{"formula": "fcc Co", "expt.": "C12 = 160 GPa (298 K)", "xc": "DFT-PBE", "remark": "doubtful", "stiffness matrix element C12 [GPa]": 170.0}